DFT results

## omega-phase Ti
DFT (PBEsol) results
resistivity times mean free path, ρλ (in the basal plane): 13.36 10⁻¹⁶ Ω m²
resistivity times mean free path, ρλ (along c): 14.86 10⁻¹⁶ Ω m²

## La4PTe3 in Pm-3m, #221
DFT (PBEsol) results
calculated band gap: 0.00 eV

## A15 V3Sn in Pm-3n
DFT (PBEsol) results
volume: 14.7 Å³/atom
experiment: volume 15.44 Å³/atom (diffraction)

## Hf2Cd in I4/mmm, #139
PET-OMAD-S (machine-learned potential) results
bulk modulus: 83 GPa

## NaCl-type SrO, +0.75% (001) biaxial strain
HSE06@PBE results
calculated band gap: 4.97 eV
experiment: unstrained SrO (Fm-3m): band gap 6.0 eV

## L12 TiIr3 in Pm-3m, #221
PET-OMAD-S (machine-learned potential) results
volume: 14.1 Å³/atom
experiment: volume 14.21 Å³/atom (diffraction)

## LaRh2Si2 in I4/mmm, #139
DFT (PBEsol) results
density: 7.769 g/cm³
mean distance to the nearest neighbour: 2.554 Å
lattice constant a: 4.092 Å
lattice constant c: 10.23 Å
mean distance from the Rh site to its 4 nearest neighbours: 2.399 Å

## rhombohedral BaTiO3 in R3m, #160, at 7.5 GPa
DFT (PBEsol) results
remark: doubtful
mean lattice thermal conductivity at 300 K: 6.516 W/(m K)
lattice thermal conductivity across the c axis at 300 K: 6.435 W/(m K)
lattice thermal conductivity along the c axis at 300 K: 6.678 W/(m K)
mean lattice thermal conductivity at 300 K with a single isotope of each element: 6.543 W/(m K)
experiment: BaTiO3 (P4mm) at ambient pressure: thermal conductivity 6.2 W/(m K) (300 K), thermal conductivity 4.2 W/(m K) (single crystal, in the basal plane, 295 K, scanning thermal microscopy), thermal conductivity 2.7 W/(m K) (single crystal, along c, 295 K, scanning thermal microscopy)

## beta-Sn, at 1 GPa
DFT (PBEsol) results
change in volume: -1.697 %

## rock-salt HfN in Fm-3m, -3.6% biaxial strain in the (110) plane
DFT (PBEsol) results
density of states within about 0.2 eV of the Fermi level: 0.277 states/eV per atom
mean Fermi velocity: 11.28 10⁵ m/s
Drude plasma energy (mean over directions): 9.466 eV
resistivity times mean free path, ρλ (mean over directions): 6.496 10⁻¹⁶ Ω m²
energy relative to the unstrained cell: 53.72 meV/atom
mean in-plane stress, positive in tension: -22.47 GPa
experiment: HfN (Fm-3m): plasma energy 8.09 eV (film, 295 K, Drude-Lorentz fit to published optical spectra)

## rutile PbO2
LAK results
volume: 14.6 Å³/atom
experiment: volume 13.88 Å³/atom (diffraction)

## HfWCN in P3m1, #156
PET-OMAD-S (machine-learned potential) results
elastic constant C44: 137.2 GPa
Poisson's ratio (Hill average): 0.249
longitudinal speed of sound in a polycrystal: 5.945 km/s
transverse speed of sound in a polycrystal: 3.437 km/s
elastic Debye temperature: 510.0 K

## face-centered cubic Ir, (001) plane strained biaxially by +3%, remaining dimensions unchanged
DFT (PBE) results
resistivity times mean free path, ρλ (in the basal plane): 3.717 10⁻¹⁶ Ω m²
resistivity times mean free path, ρλ (along c): 3.985 10⁻¹⁶ Ω m²

## half-Heusler TiRhSb
optB88-vdW results
volume: 19.5 Å³/atom

## CsN2 in I4/mmm, #139, with the lattice vectors of CsO2
DFT (r2SCAN) results
density of states within about 0.2 eV of the Fermi level: 0.583 states/eV per atom
mean Fermi velocity: 4.094 10⁵ m/s
Drude plasma energy (mean over directions): 3.700 eV
Drude plasma energy (in the basal plane): 3.296 eV
Drude plasma energy (along c): 4.398 eV
resistivity times mean free path, ρλ (mean over directions): 17.29 10⁻¹⁶ Ω m²

## NiCuAl in P3m1, #156
EAM (force field) results
remark: doubtful: it relaxed to a cell whose proportions differ from the given one's by over 8%; without LO-TO splitting
highest zone-center phonon: 250 cm-1

## CSi7 in P-4m2, #115
DFT (LDA) results
volume: 16.9 Å³/atom

## Ca3SnN in Pm-3m, #221
DFT (r2SCAN) results
calculated band gap: 0.00 eV

## hcp Cd in P63/mmc, #194
DFT (r2SCAN) results
resistivity times mean free path, ρλ (along c): 12.05 10⁻¹⁶ Ω m²

## B1 ZrN, (001) plane strained biaxially by +3.6%, remaining dimensions unchanged
DFT (PBEsol) results
resistivity times mean free path, ρλ (in the basal plane): 7.159 10⁻¹⁶ Ω m²
resistivity times mean free path, ρλ (along c): 6.634 10⁻¹⁶ Ω m²
energy relative to the unstrained cell: 57.69 meV/atom
mean in-plane stress, positive in tension: 19.59 GPa

## zinc-blende ZnTe, +1.6% (001) biaxial strain
revPBE results
remark: without LO-TO splitting
highest zone-center phonon: 157 cm-1
experiment: unstrained ZnTe (zinc blende, F-43m): highest zone-centre phonon 177 cm⁻¹ (single crystal, 300 K, off-resonance Raman)

## KRhO2 in R-3m, #166
DFT (PBEsol) results
bulk modulus: 130 GPa

## W2Ge3 in I4/mmm, #139
PET-OMAD-S (machine-learned potential) results
volume: 15.0 Å³/atom

## LaCo2B2 in I4/mmm, #139
DFT (PBEsol) results
remark: without LO-TO splitting
highest zone-center phonon: 614 cm-1

## RuMg in P-6m2, #187
DFT (r2SCAN) results
lowest optical phonon at the zone centre (negative if imaginary): 153.8 cm⁻¹

## ScInYN3 in P3m1, #156
PET-OMAD-S (machine-learned potential) results
remark: without LO-TO splitting
highest zone-center phonon: 599 cm-1

## Sc2GaN3 in I4/mmm, -4.5% uniaxial strain along [001], other dimensions held
DFT (PBE) results
hole mass (harmonic mean over directions): 0.366 m_e

## Cd4Te3S in P-43m, #215
SCAN results
energy of mixing from CdTe and CdS in the F-43m structure: 27.17 meV/atom

## MoZr2C2N in P3m1
PET-OMAD-S (machine-learned potential) results
remark: without LO-TO splitting
highest zone-center phonon: 626 cm-1

## wurtzite BP, at 8 GPa
PBE+D3 results
hole mass (harmonic mean over directions): 0.374 m_e

## TiC in Fm-3m, #225, with the lattice vectors of ZrC
MS2 results
calculated band gap: 0.00 eV

## YGaN2 in P3m1, #156
DFT (PBE) results
electron effective mass: 0.14 m_e